formula; space group; case; method; remark; result; experimental value
ScGaN2; R-3m; -; GGA-PBEsol; -; computed band gap Eg 0.78 eV; -
Th2Zn17; R-3m; -; DFT-LDA; -; N(E) within ~0.4 eV of EF 0.257 states/eV per atom; -
Ca2TiSnO6; P4/mmm; -; GGA-PBE; -; E_form -2.55 eV/atom; -
K2NaCl3; P-3m1; +1.5% biaxial strain in the (0001) plane; GGA-PBEsol; without LO-TO splitting; highest optical phonon frequency at Γ 197 1/cm; -
InGaSe2; -; two-dimensional crystal; GGA-PBEsol; doubtful; conduction band minimum below the vacuum level 4.23 eV; -
Ta3Nb3As2P4; Cm; -1% biaxial strain in the (001) plane; GGA-PBE; -; "a 11.90 Å; cell length b 3.330 Å; c-axis lattice parameter 10.30 Å; theoretical density 9.293 g/cc; mean nearest-neighbour (NN) spacing 2.542 Å; shortest center-to-vertex distance in the P coordination polyhedron 2.512 Å"; -
ZnSnO3; C2/m; +4.5% [001] uniaxial strain, lateral dimensions fixed; HSE06@PBE; -; computed smallest direct gap 2.277 eV; unstrained ZnSnO3 (R-3): band gap = 3.7 eV (powder, optical absorption)
VAlO3; R32; +2% uniaxial strain along [11-20]; GGA-PBEsol; -; "N(E) within ~0.2 eV of EF 0.488 states/eV per atom; DOS spin polarization near EF 99.99 %; maximum spin magnetic moment on a single atom 1.457 μB; ΔE vs. the undeformed cell 3.176 meV/atom; uniaxial tensile stress (negative in compression) 5.709 GPa"; -
TiW4; Fmmm; (001) in-plane biaxial strain of +1.6%; GGA-PBEsol; -; "distance from tungsten to the furthest atom in its first coordination sphere 2.780 Å; ε⊥ (normal to the (001) plane) -1.395 %"; -
Cd3SeTe2; P3m1; -; PET-MAD-S 1.6 (machine-learned potential); without LO-TO splitting; highest optical phonon frequency at Γ 175 1/cm; -
WZrS4; P-6m2; -; GFN1-xTB (tight binding); doubtful: it relaxed to a cell whose proportions differ from the given one's by over 8%; computed band gap Eg 0.06 eV; -
AlB2-type TaB2; P6/mmm; -; PET-OMat-S (machine-learned potential); -; "C44 223.7 GPa; Poisson's ratio (Hill) 0.221; longitudinal sound speed in the polycrystalline material 6.781 km s⁻¹; polycrystalline transverse sound velocity 4.058 km s⁻¹; Debye temperature (elastic) 637.6 K"; Debye temperature = 452 K (calorimetric, low temperature, acoustic modes only convention, low-temperature heat capacity)
Fe2CoPd; P4/mmm; -3% biaxial strain in the (001) plane; vdW-DF-cx; -; "N(E) within ~0.2 eV of EF 0.919 states/eV per atom; Fermi-surface average of vF 3.023 10⁵ m/s; DOS spin polarization near EF -62.95 %; maximum spin magnetic moment on a single atom 2.790 μB"; -
body-centered tetragonal ZnO; -; -; r2SCAN meta-GGA; -; me* 0.20 m₀; ZnO (wurtzite, P63mc): electron mass = 0.27 m_e
In5GaP6; P3m1; uniaxial [0001] strain of +1.5%; GGA-PBEsol; -; "a 4.093 Å; c-axis lattice parameter 20.44 Å; theoretical density 4.647 g/cc; mean nearest-neighbour (NN) spacing 2.500 Å; shortest center-to-vertex distance in the Ga coordination polyhedron 2.370 Å; distance from gallium to the furthest atom in its first coordination sphere 2.469 Å"; -
Au6CdZrSe6; R3; (0001) in-plane biaxial strain of +0.75%; GGA-PBEsol; -; "a 7.762 Å; c-axis lattice parameter 19.63 Å; theoretical density 9.044 g/cc; mean nearest-neighbour (NN) spacing 2.526 Å; shortest center-to-vertex distance in the Cd coordination polyhedron 2.622 Å; distance from cadmium to the furthest atom in its first coordination sphere 2.622 Å"; -